| Crystal | Symmetry | System | Theory | Result | measured |
|---|---|---|---|---|---|
| CuInHfTiO6 | R3 | - | SevenNet-l3i5 (machine-learned potential) | minimum optical phonon frequency ω_min at the Γ point (imaginary modes negative) 81.82 cm-1 | - |
| WS2 | - | sheet | PBE | lattice constant a 3.187 Å; mean nearest-neighbour (NN) spacing 2.420 Å; thickness excluding van der Waals radii 3.144 Å | - |
| Sb2S3 | R-3m | - | PBE+D3(BJ) | mean atomic volume 23.6 Å^3/atom | Sb2S3 (Pnma): volume 24.36 Å³/atom (diffraction) |
| BaAl2ZrO6 | R32 | - | HSE03 | computed minimum direct band gap 4.336 eV | - |
| MgZnO2 | P-3m1 | ε_[11-20] = +1.2%, uniaxial | rigid-ion Morse (force field) | energy difference ΔE with respect to the unstrained lattice 1.099 meV/atom; σ (uniaxial, tension positive) 3.130 GPa | - |
| Al3P2As | P3m1 | (10-10)-plane biaxial strain: +1.5% | GFN1-xTB (tight binding) | minimum optical phonon frequency ω_min at the Γ point (imaginary modes negative) 61.17 cm-1 | - |
| Pb2BiNbO6 | Pmm2 | - | r²SCAN+rVV10 | mean atomic volume 16.6 Å^3/atom | - |
| CeOSe | F-43m | lattice fixed to that of CeOS | HSE06 | computed minimum direct band gap 2.472 eV | - |
| HfTiSi2 | Pmn21 | (001)-plane biaxial strain: -2.25% | PBE | first-shell Ti bond distance (max.) 2.790 Å; out-of-plane strain ε_⊥ for the (001) orientation 1.236 % | - |
| CrNbC2 | P-6m2 | - | MACE-MPA-0 (machine-learned potential) | mean atomic volume 10.0 Å^3/atom | - |
| PbZrBr6 | - | 2D form, ε_biax = +3% in plane | HSE06@PBE | computed VBM–CBM gap 4.13 eV | - |
| Pt2Si | I4/mmm | (001)-plane biaxial strain: +1% | PBE | computed VBM–CBM gap 0.00 eV | - |